Calculated properties

Calculations on hexagonal close-packed Re (+1% (112̄0) biaxial strain) with EAM (force field) yield an atomic volume of 14.9 A^3/atom. As measured, unstrained Re (P63/mmc) has a volume of 14.71 Å³/atom (diffraction). With PET-OMat-S (machine-learned potential), we obtain for monoclinic ordered Si₀.₅Ge₂.₅N₄ (Pm) (-0.75% axial strain in the [001] direction) an atomic volume of 12.3 A^3/atom. With LDA, we obtain for delta3-MoN (+1% (0001) biaxial strain) an atomic volume of 9.8 A^3/atom. As measured, unstrained MoN (P63mc) has a volume of 10.01 Å³/atom (diffraction). With PET-MAD-S 1.6+D3(BJ) (machine-learned potential), we obtain for rhombohedral Hf8 O13 (R3̄) (+1.6% (101̄0) biaxial strain) an atomic volume of 14.2 A^3/atom. With SevenNet-0 (machine-learned potential), we obtain for wilkmanite (Ni₃Se₄) (+1.5% (010) biaxial strain) an atomic volume of 17.1 A^3/atom. When unstrained Ni3Se4 (C2/m) is measured, the volume is 16.79 Å³/atom (diffraction). Calculations on rhombohedral ordered Mg₀.₅Cd₀.₅S (R3m) (+1% (0001) biaxial strain) with GGA-PBE yield an atomic volume of 24.8 A^3/atom. Calculations on orthorhombic Ba2 O6 Sn1 Ti1 (Amm2) (+1.5% axial strain in the [001] direction) with PET-OMAD-S (machine-learned potential) yield an atomic volume of 13.6 A^3/atom. Calculations on TaPtS4 (P2/m) with PBE+D3(BJ) yield an atomic volume of 19.1 A^3/atom. With MACE-MPA-0 (machine-learned potential), we obtain for trigonal ordered In₀.₅Ga₀.₅N (P3m1) an atomic volume of 13.8 A^3/atom. With GGA-PBE, we obtain for rhombohedral Pb1 Sn1 (R3̄m) (-1.5% (101̄0) biaxial strain) an atomic volume of 30.1 A^3/atom. Calculations on Y2PbTiO6 (R32) with MACE-MPA-0+D3(BJ) (machine-learned potential) yield an atomic volume of 14.8 A^3/atom. With LDA, we obtain for monoclinic Cd1 I1 Mn1 P1 (Cm) (+2% (001) biaxial strain) an atomic volume of 24.3 A^3/atom. Calculations on trigonal ordered Sc₀.₅Ga₀.₅N (P3m1) (under 3 GPa) with MACE-MPA-0 (machine-learned potential) yield an atomic volume of 12.7 A^3/atom. Calculations on cubic K1 Nb1 O6 W1 Zn1 (F4̄3m) with PET-OMat-S (machine-learned potential) yield an atomic volume of 13.0 A^3/atom. With GFN1-xTB (tight binding), we obtain for orthorhombic Ga3 In1 N3 Sb1 (Pmm2) (+0.8% axial strain in the [100] direction) an atomic volume of 15.9 A^3/atom. Calculations on monoclinic Ag1 Au3 S2 (C2/m) with GGA-PBE yield an atomic volume of 23.2 A^3/atom.